Calculated properties

| Crystal | Symmetry | System | Method | Result | measured |
|---|---|---|---|---|---|
| KCaBi intermetallic | P4/nmm | - | r²SCAN | lattice constant a 5.394 Å; lattice constant c 8.426 Å; density 3.904 g/cm³; mean distance to the nearest neighbour 3.342 Å; mean distance from Bi to its 5 nearest neighbours 3.292 Å | - |
| VIr<sub>3</sub> intermetallic | Pm-3m | external pressure of 6 GPa | r²SCAN | lattice constant a 3.788 Å; density 19.17 g/cm³; mean distance to the nearest neighbour 2.679 Å; shortest distance from Ir to its first shell of neighbours 2.679 Å; longest distance from Ir to its first shell of neighbours 2.679 Å; change in volume -1.647 % | VIr3 (Pm-3m) at ambient pressure: a = 3.812 Å (diffraction) |
| TaNbPt2 | C2/m | +0.8% biaxial strain in the (001) plane | r²SCAN | lattice constant a 9.339 Å; lattice constant b 5.622 Å; lattice constant c 6.829 Å; density 16.84 g/cm³; mean distance to the nearest neighbour 2.801 Å; shortest distance from Pt to its first shell of neighbours 2.796 Å | - |
| FeNi<sub>5</sub> intermetallic | P2/m | - | r²SCAN | lattice constant a 3.501 Å; lattice constant b 3.514 Å; lattice constant c 5.513 Å; density 9.016 g/cm³; mean distance to the nearest neighbour 2.457 Å; mean distance from Fe to its 12 nearest neighbours 2.473 Å | - |